Simulation summary

rev-vdW-DF2 predicts that Sn3GeSe4 (Pm) (+1% biaxial strain in the (001) plane) has an atomic volume of 26.7 Å³/atom.
LDA gives beta-brass (CuZn) an atomic volume of 12.0 Å³/atom. Measurements on it find a volume of 12.77 Å³/atom (diffraction).
PET-OMAD-S (machine-learned potential) predicts that SnSi$_{2}$O$_{6}$ (#5) ([100] axis strained uniaxially by +1%) has an atomic volume of 14.2 Å³/atom.
PET-OMAD-S (machine-learned potential) gives TaW$_{4}$GeSi$_{9}$ (#107) an atomic volume of 13.7 Å³/atom.